Compound & Space group & Functional & Result & lab value \\
\hline
monoclinic Ba1 Br8 Ge1 Sn2 & P2/m, monoclinic & r²SCAN+rVV10 & hole effective mass at 15° from the normal to the ab plane 0.51 m_0; mh* along b 0.58 m_0; hole mass 15° off the a-axis 0.65 m_0 & - \\
kamchatkite (KCu3O(SO4)2Cl) & Pnma, orthorhombic & r2SCAN & c-axis hole effective mass 18 m_0; mh* (∥ a) 20 m_0; mh* along b 30 m_0 & - \\
rhombohedral In1 Te1 & R-3m, rhombohedral & r²SCAN+rVV10 & hole effective mass mh* in the (001) plane 1.1 m_0; c-axis hole effective mass 0.097 m_0 & In1 Te1 (I4/mcm): hole mass = 0.2 m_e (in the basal plane, ARPES), hole mass = 2 m_e (along c, ARPES) \\
monoclinic Al1 Ca3 P3 & P2_1/c, monoclinic & r2SCAN & hole mass 19° off the a-axis 0.40 m_0; mh* along b 1.2 m_0; hole effective mass at 19° from the normal to the ab plane 1.6 m_0 & - \\
monoclinic C6H2Cl3OTl & C2/c, monoclinic & r²SCAN+rVV10 & mh* along b 6.0 m_0; hole effective mass at 2° from the normal to the bc plane 9.8 m_0 & - \\
trigonal Cl9 Cs3 Mn2 Pb1 & P-3m1, trigonal & r²SCAN+U+rVV10 & hole effective mass mh* in the (001) plane 1.2 m_0; c-axis hole effective mass 9.1 m_0 & - \\
monoclinic La1 Se6 Tb2 Tl3 & C2/m, monoclinic & r²SCAN+rVV10 & mh* (⊥ ab plane) 0.19 m_0; mh* along b 0.45 m_0; mh* (∥ a) 0.45 m_0 & - \\
monoclinic Cl6 K2 Li1 Sc1 & P2_1/c, monoclinic & r²SCAN+rVV10 & mh* (⊥ ab plane) 2.1 m_0; mh* (∥ a) 3.9 m_0; mh* along b 4.2 m_0 & - \\
V2O3 & P1 & r²SCAN+U & effective mass of holes at an angle of 20° to [111] 9.8 m_0; effective mass of holes at an angle of 16° to [11−1] 13 m_0; effective mass of holes at an angle of 6° to [1−10] 30 m_0 & - \\
monoclinic C7H5N & Pc, monoclinic & r²SCAN+rVV10 & mh* along b 10 m_0; hole effective mass at 2° from the normal to the bc plane 11 m_0; hole band mass in a direction inclined at 2° to [001] 20 m_0 & - \\
orthorhombic Br1 Cl1 S2 Sc2 & Pmm2, orthorhombic & r²SCAN+rVV10 & mh* (∥ a) 0.37 m_0; mh* along b 0.72 m_0; c-axis hole effective mass 18 m_0 & - \\
tetragonal Br4 Cs2 I2 Te1 & I4/mmm, tetragonal & r²SCAN+rVV10 & hole effective mass mh* in the (001) plane 1.6 m_0; c-axis hole effective mass 0.60 m_0 & - \\
monoclinic C22H34Cu2I2O4S4 & C2/m, monoclinic & r²SCAN+rVV10 & hole band mass in a direction inclined at 2° to [001] 14 m_0; hole effective mass at 2° from the normal to the bc plane 47 m_0 & - \\
orthorhombic Cs1 F6 Na1 Sn1 & Pbcn, orthorhombic & r2SCAN & c-axis hole effective mass 38 m_0 & - \\
alpha-Ba2ZrF8 & - & r2SCAN & c-axis hole effective mass 31 m_0; mh* along b 34 m_0 & - \\
tetragonal Li1 O4 Os1 Rb1 & I-4, tetragonal & r2SCAN & hole effective mass mh* in the (001) plane 17 m_0 & - \\
triclinic C9H10ClNO3S & P-1, triclinic & r²SCAN+rVV10 & mh* along b 2.2 m_0; hole band mass in a direction inclined at 6° to [001] 22 m_0 & - \\
monoclinic Mn3 O8 Zn3 & C2/m, monoclinic & r²SCAN+U & mh* along b 1.4 m_0; effective mass of holes at an angle of 19° to [101] 1.8 m_0; effective mass of holes at an angle of 15° to [10−1] 3.9 m_0 & - \\
triclinic ordered Hf0.875Ti0.125O2 & P-1, triclinic & r2SCAN & hole effective mass at 40° from the normal to the bc plane 1.7 m_0; hole effective mass at 38° from the normal to the ab plane 2.1 m_0; hole effective mass at 45° from the normal to the ac plane 15 m_0 & - \\
monoclinic Ag1 Br8 Ga2 & C2/m, monoclinic & r²SCAN+rVV10 & hole mass 6° off the a-axis 8.5 m_0; mh* along b 30 m_0 & - \\
Ce2OS2 & Pnma & r2SCAN & mh* along b 19 m_0 & - \\
trigonal In1 Mo2 O8 Sc1 & P-3m1, trigonal & r²SCAN+U & hole effective mass mh* in the (001) plane 13 m_0; c-axis hole effective mass 1.2 m_0 & - \\
Ca2PbCoCl8 & P2/m & r²SCAN+U+rVV10 & effective mass of holes at an angle of 4° to [10−1] 0.77 m_0; mh* along b 1.3 m_0; effective mass of holes at an angle of 7° to [101] 7.7 m_0 & - \\
orthorhombic Cu2 O1 & Cmcm, orthorhombic & r2SCAN & mh* along b 0.72 m_0; mh* (∥ a) 1.4 m_0; c-axis hole effective mass 2.2 m_0 & Cu2 O1 (Pn-3m): hole mass = 0.58 m_e (cyclotron resonance), hole mass = 0.56 m_e \\
triclinic C18H15NO2 & P-1, triclinic & r²SCAN+rVV10 & effective mass of holes at an angle of 19° to [111] 5.2 m_0; hole band mass in a direction inclined at 14° to [001] 24 m_0; effective mass of holes at an angle of 17° to [1−1−1] 49 m_0 & - \\
RhSbS3 & Pnma & r2SCAN & mh* (∥ a) 0.44 m_0; mh* along b 0.62 m_0; c-axis hole effective mass 1.6 m_0 & - \\
hexagonal Li1 O4 Se1 Tl1 & P6_3, hexagonal & r2SCAN & hole effective mass mh* in the (001) plane 4.6 m_0; c-axis hole effective mass 4.8 m_0 & - \\
triclinic La3 O7 Ta1 & P-1, triclinic & r2SCAN & hole band mass in a direction inclined at 4° to [001] 4.7 m_0; hole effective mass at 3° from the normal to the ac plane 6.6 m_0; hole mass 3° off the a-axis 14 m_0 & - \\
Y2SCl4 & C2/c & r2SCAN & c-axis hole effective mass 0.76 m_0; mh* along b 21 m_0; mh* (⊥ bc plane) 30 m_0 & - \\
12R-Ba4ZrRu3O12 & - & r2SCAN & hole effective mass mh* in the (001) plane 9.3 m_0; c-axis hole effective mass 6.7 m_0 & - \\
monoclinic Li3 O6 Rh2 Tl1 & C2/m, monoclinic & r2SCAN & hole mass 2° off the a-axis 2.7 m_0; mh* along b 3.1 m_0; hole effective mass at 2° from the normal to the ab plane 9.9 m_0 & - \\
tetragonal ordered Mg0.5Zn0.5O & I-42d, tetragonal & r2SCAN & hole effective mass mh* in the (001) plane 3.1 m_0; c-axis hole effective mass 2.4 m_0 & - \\